Calculated properties

Within r2SCAN+rVV10, the copper tantalum sulfide CuTaS3 (Pnma) is found to have a formation energy from the elements of -0.9 eV/atom.
the lanthanum nickel cobalt oxide La2NiCoO6 (P2_1/c) was studied in r2SCAN+U, where its maximum atomic magnetic moment μ_max equals 1.54 μ_B, its magnetisation μ0M equals 0.305 T and its ferromagnetic stabilization energy relative to the lowest competing magnetic order equals 48 meV per magnetic atom.
Within r²SCAN, MAX-phase V2GeC is found to have a crystal density of 6.60 g cm⁻³, a decomposition energy (negative if stable) of -20 meV atom⁻¹, an atomisation energy per atom of 5.75 eV/atom and a DOS at EF of 0.62 per eV per atom. When V2GeC (P63/mmc) is measured, the density is 6.49 g/cm³ (theoretical density from lattice parameters).
V6Mo5Rh (Immm) was studied in r²SCAN, where its average volume per atom equals 14 Å^3/atom.
Within r²SCAN, hauerite (manganese disulfide) is found to have a crystal density of 3.56 g cm⁻³ and an atomisation energy per atom of 3.76 eV/atom. In experiments on MnS2 (Pa-3), the density is 3.46 g/cm³ (hauerite, from specific gravity).
FeSbTe (P2_1/c) was studied in r²SCAN, where its average volume per atom equals 21 Å^3/atom.
Within r2SCAN+U, the barium yttrium nickel oxide BaY2NiO5 (Immm) is found to have a modulus of elasticity in shear of 76 GPa and a Young's modulus of 195 GPa.
Ba2Ru3O10 (C2/m) was studied in r²SCAN, where its average volume per atom equals 13 Å^3/atom.
intermetallic Ho5Ni2Bi (I4/mcm) was studied in r²SCAN, where its crystal density equals 9.88 g cm⁻³, its decomposition energy (negative if stable) equals 17 meV atom⁻¹ and its DOS at EF equals 0.79 per eV per atom.
Within r²SCAN, the α-aluminium oxide(01-12) surface is found to have a surface energy σ of 1.9 J m-2. When Al2O3 (R-3c) is measured, the mean surface energy is 1 J/m² (from equilibrium with liquid nickel, sessile drop).
the zinc molybdenum oxide Zn2Mo3O8 (P6_3mc) was studied in r2SCAN+U, where its formation energy from the elements equals -1.9 eV/atom.
the strontium silver arsenide SrAgAs (P6_3/mmc) was studied in r²SCAN, where its average volume per atom equals 25 Å^3/atom. Experimentally, it has a volume of 24.55 Å³/atom (diffraction).
orthorhombic antimony(III) selenide (Pnma) was studied in r2SCAN+rVV10, where its formation energy from the elements equals -0.3 eV/atom. In experiments on it, the formation enthalpy is -128 kJ/mol, or -0.265 eV per atom (at 298.15 K, by direct synthesis calorimetry).
Within an optimally tuned hybrid (PBE-based, with a spin-orbit correction), ZnAl2GeN4 (Pmn21) is found to have a computed Eg^dir − Eg (optimally tuned hybrid) of 0.00 eV.
Within r²SCAN, L12 Fe3Ga (Pm-3m) is found to have a modulus of elasticity in shear of 60 GPa and a Young's modulus of 161 GPa.
the lanthanum ruthenium silicide LaRu2Si (Cmcm) was studied in r²SCAN, where its modulus of elasticity in shear equals 51 GPa and its Young's modulus equals 136 GPa.